Simulation summary

| compound | space group | system | theory | remark | result | measured |
|---|---|---|---|---|---|---|
| Ir4GeSi | P-6m2 | - | DFT (PBE) | - | DOS within ~0.2 eV of E_F 0.508 states/eV per atom | - |
| cubic Ca₂NiWO₆ | Fm-3m | - | MACE-MPA-0 (machine-learned potential) | - | volume 12.3 Å³/atom | Ca2NiWO6 (P21/c): volume 11.50 Å³/atom (diffraction) |
| rhombohedral ordered In₀.₅Ga₀.₅Te | R-3m | - | DFT (PBEsol) | - | DOS within ~0.2 eV of E_F 0.424 states/eV per atom; mean carrier speed at the Fermi energy 9.371 10⁵ m/s | - |
| hexagonal Ta₂InSnS₄ | P-6m2 | - | DFT (PBEsol) | - | volume 20.4 Å³/atom | - |
| hexagonal CdIn₂SnO₆ | P-6m2 | - | r2SCAN meta-GGA | - | crystal density 6.673 g cm⁻³; nearest-neighbor distance averaged over all atoms 2.075 Å; unit-cell edge length a 3.569 Å; c 12.56 Å; mean bond length between the Sn site and its 5 nearest neighbours 2.028 Å | - |
| trigonal ordered Mo₀.₅W₀.₅S₀.₅Se₁.₅ | P3m1 | - | DFT (PBE) | doubtful: it includes the strain energy of another functional's geometry | formation energy -0.65 eV per atom | - |
| wurtzite beryllium telluride | - | -2.4% biaxial strain parallel to (0001) | HSE06@PBE | - | calculated smallest direct gap 3.814 eV | unstrained BeTe (F-43m): smallest direct gap 4.1 eV (298 K) |
| α-cristobalite silicon(IV) oxide | - | - | revTPSS | - | total energy with respect to the C2221 structure -0.21 meV per atom | - |
| Cs2SnClI5 | I4mm | - | DFT (PBE) | - | volume 46.9 Å³/atom | - |
| hexagonal iron monoselenide | P6₃/mmc | uniaxial strain ∥ [1-100]: +1.5% | DFT-LDA | - | DOS within ~0.2 eV of E_F 1.098 states/eV per atom; mean carrier speed at the Fermi energy 2.659 10⁵ m/s; spin polarization around the Fermi energy -29.52 %; largest on-site spin moment 1.599 Bohr magnetons | - |
| orthorhombic TiSi₂O₆ | C222 | at 4 GPa | DFT (PBEsol) | - | volume 15.2 Å³/atom | - |
| CsReS4 | I41/amd | - | DFT (PBE) | - | calculated smallest direct gap 1.319 eV | - |
| YInN2 | P4/mmm | - | DFT (PBEsol) | - | elastic modulus C44 107.9 GPa; Poisson's ratio (Hill) 0.234; polycrystalline P-wave velocity 6.612 km s⁻¹; polycrystalline shear wave velocity 3.896 km s⁻¹; Debye temperature derived from elastic moduli 539.0 K | - |
| monoclinic BaNCTeCl | P2₁/m | - | DFT (PBEsol) | - | electron effective mass m* 1.53 m0 | - |
| Fe2ZrSi2 | I4/mmm | -1.2% biaxial strain in the (001) plane | rev-vdW-DF2 | - | volume 13.6 Å³/atom | - |
| monoclinic manganese thiophosphate | C2/m | -0.5% biaxial strain parallel to (001) | rev-vdW-DF2 | - | magnetization M 0.00 μ_B/atom | - |
| monoclinic ordered Sb₂S₀.₅Te₂.₅ | Pm | uniaxial strain ∥ [001]: +3% | PBE0 | - | calculated electronic band gap 1.10 eV | - |
| MoSTe | R3m | - | PBE+D3(BJ) | - | formation energy -0.61 eV per atom | - |
| AgAu2Sn | F-43m | on the lattice of AgCu2Sn | r2SCAN meta-GGA | - | DOS within ~0.2 eV of E_F 0.205 states/eV per atom; mean carrier speed at the Fermi energy 11.99 10⁵ m/s | - |
| orthorhombic CuLi₂F₃ | Immm | at 4.5 GPa | r2SCAN+D3(BJ) | - | electron effective mass m* 0.73 m0 | - |
| tetragonal gadolinium oxyselenide | I4/mmm | cell parameters taken from Gd₂O₂Te | DFT (PBEsol) | without LO-TO splitting | highest Γ-point phonon frequency 482 cm⁻¹ | - |
| rhombohedral dialuminum triselenide | R3 | +0.75% biaxial strain parallel to (0001) | GLLB-SC | - | calculated smallest direct gap 2.680 eV | unstrained Al2Se3 (wurtzite, P63mc): band gap 3.1 eV (298 K) |
| monoclinic Cd₂MnZnS₄ | Cm | - | DFT (PBEsol) | - | formation energy -0.65 eV per atom | - |
| tetragonal caesium superoxide | - | -1% biaxial strain parallel to (001) | DFT (PBEsol) | - | volume 21.8 Å³/atom | unstrained CsO2 (I4/mmm): volume 24.55 Å³/atom (diffraction) |
| hexagonal Tl₃Mg | P6₃/mmc | - | PET-OMAD-S (machine-learned potential) | - | formation energy 0.00 eV per atom | - |
| tetragonal ordered CdSe₀.₅Te₀.₅ | P-4m2 | - | DFT-LDA | - | bulk modulus K 50 GPa | - |
| rhombohedral AlB₄Sb₅ | R3m | - | MS2 | - | DOS within ~0.2 eV of E_F 0.101 states/eV per atom | - |
| rhombohedral CoCuAl₂ | R3m | - | PET-OMat-S (machine-learned potential) | - | formation energy -0.03 eV per atom | - |
| 27R-SiC | R3m | +2.4% biaxial strain in the (0001) plane, other dimensions held | GFN1-xTB (tight binding) | - | electron effective mass m* 0.59 m0 | unstrained SiC (α, wurtzite, P63mc): electron mass 0.6 m_e |
| TiTaNb4N6 | P3m1 | +6.75% shear strain between [0001] and [1-100] | DFT (PBE) | - | DOS within ~0.4 eV of E_F 0.285 states/eV per atom; strain energy 27.24 meV per atom; shear component of the stress tensor 11.54 GPa | - |
| tetragonal Hf₂ZrSiO₈ | I-4m2 | +0.75% biaxial strain parallel to (001) | DFT (PBEsol) | - | volume 12.1 Å³/atom | - |
| InGa3P4 | R3m | - | DFT (PBE) | - | calculated smallest direct gap 0.876 eV | - |